DFT results

## KBiSTe in R3m
WC results
remark: doubtful
hole eff. mass (directional harmonic avg.): 0.336 m0

## HfO8SiZr2 in Pmmn
TPSS results
remark: doubtful: it includes the strain energy of another functional's geometry
formation energy per atom: -3.2 eV/atom

## Sr2AuP in R3m, on the lattice of Ba2AuP
N12 results
electron band mass: 0.45 m0

## Cd5MgSe6 in P-62m
PET-OMat-S (machine-learned potential) results
atomic volume: 28 Å^3/atom

## LaNiO2 in P4/mmm, at 10 GPa
DFT-r2SCAN results
average DOS within approximately ±0.2 eV of the Fermi level: 0.128 states/eV per atom
spin polarization around the Fermi energy: 54.65 %
largest on-site spin moment: 0.902 μ_B

## La4RhZn3 in Pmm2
PET-MAD-S 1.6 (machine-learned potential) results
remark: doubtful: it relaxed to a cell whose proportions differ from the given one's by over 8%
formation energy per atom: -0.5 eV/atom

## Bi4SbSc5 in I4/m
MACE-MPA-0 (machine-learned potential) results
elastic stiffness c44: 25.85 GPa
polycrystalline Poisson's ratio ν (Hill average): 0.259
longitudinal acoustic velocity (polycrystalline average): 3.848 km/s
polycrystalline transverse sound velocity: 2.194 km/s
elastic Debye temperature θ_D: 242.2 K

## ScAgGa in P-6m2
RPA@r2SCAN results
formation energy per atom: -0.4 eV/atom

## Ga2InSe3 in C2/m, in the InGa2Te3 lattice
r2SCAN+D3(BJ) results
calculated band gap: 0.9 eV

## Mg2BiI in P4/mmm
WC results
elastic stiffness c44: 19.85 GPa

## Pb3Sn2SSe4 in R3m
DFT-r2SCAN results
atomic volume: 28 Å^3/atom

## Ca2Cu6P5 in I4/mmm, (001) biaxial strain, ε = -1.6%
r2SCAN+D3(BJ) results
average DOS within approximately ±0.4 eV of the Fermi level: 0.189 states/eV per atom

## Al5As5B2P2 in R3m
DFT-r2SCAN results
formation energy per atom: -0.3 eV/atom

## ClHNa2 in P4/mmm
r2SCANh results
calculated smallest direct gap: 5.087 eV
median optical transition energy: 8.989 eV

## N2Pb2Sr in P-3m1, in the SrCa2N2 lattice
DFT-PBEsol results
calculated band gap: 0.0 eV

## AlGa2N3 in C222
DFT-r2SCAN results
energy difference ΔE with respect to the C2221 ordered configuration: 0.911 meV per atom

## BrCs2I3Sn in I4mm
DFT-r2SCAN results
electron band mass: 0.17 m0

## CdHg3S2Te3Zn in Pm, (001) biaxial strain, ε = +1%
DFT-r2SCAN results
strain energy: 1.386 meV per atom
mean in-plane normal stress in the tension-positive convention: 0.786 GPa

## AgCuPdS4 in Imma, at 3 GPa
DFT-HSE06 results
remark: doubtful: the average over energy may be far from the value at the Fermi level itself, and can even change the other way
average DOS within approximately ±0.4 eV of the Fermi level: 0.190 states/eV per atom

## Pt5Ti3 in P2/m
SevenNet-0 (machine-learned potential) results
remark: doubtful: it relaxed to a cell whose proportions differ from the given one's by over 8%
atomic volume: 16 Å^3/atom
experiment: Pt5Ti3 (Ibam): volume = 15.21 Å³/atom (diffraction)

## LaGa2Si2 in P-3m1
DFT-HSE06 results
calculated band gap: 0.0 eV

## Rb3SeTe3V in R3m, in the Rb3NbSeTe3 lattice
DFT-r2SCAN results
mean nearest-neighbour distance: 2.775 Å
mean distance between the vanadium site and the 4 closest atoms: 2.459 Å

## magnesium polonide (MgPo) in F-43m
SCAN+rVV10 results
electron band mass: 0.10 m0

## CdMgS2 in P3m1, (10-10) biaxial strain, ε = +1%
B3PW91 results
calculated smallest direct gap: 3.275 eV

## CaCu2O2 in I41/amd
GW (G0W0@r2SCAN) results
calculated band gap: 1.9 eV

## AlNiPtRu in F-43m
DFT-HSE06 results
remark: doubtful: the average over energy may be far from the value at the Fermi level itself, and can even change the other way
average DOS within approximately ±0.2 eV of the Fermi level: 1.080 states/eV per atom

## BrEu2P in R-3m, uniaxially strained by -1% along [11-20]
DFT-PBEsol results
c-axis length: 20.98 Å
density ρ: 6.518 g cm⁻³
mean nearest-neighbour distance: 2.917 Å
shortest bond length from Br to its first coordination sphere: 3.112 Å
longest center-to-vertex distance in the Br coordination polyhedron: 3.118 Å
average transverse strain: 0.282 %
experiment: unstrained BrEu2P (anti-NaFeO2 type, R-3m): a = 4.385, c = 21.9 Å

## sodium hexafluoroiridate(IV) (Na2IrF6) in P-31m, under biaxial strain of +1% in the (0001) plane, other dimensions fixed
DFT-r2SCAN results
net magnetic moment μ: 0.1 μ_B/atom

## Al6TiW2 in C222, at 3 GPa
SOGGA results
average DOS within approximately ±0.2 eV of the Fermi level: 0.775 states/eV per atom

## NiO in R-3m, +0.75% uniaxial strain along [1-100]
PET-OMat-S (machine-learned potential) results
atomic volume: 9 Å^3/atom
experiment: unstrained NiO (Fm-3m): volume = 9.08 Å³/atom (diffraction)

## Ag3BiSe4 in P-43m
HSE03 results
average DOS within approximately ±0.2 eV of the Fermi level: 0.328 states/eV per atom

## Al4InP4Sb in R3m, (0001) biaxial strain, ε = +1%
DFT-HSE06 results
electron band mass: 0.35 m0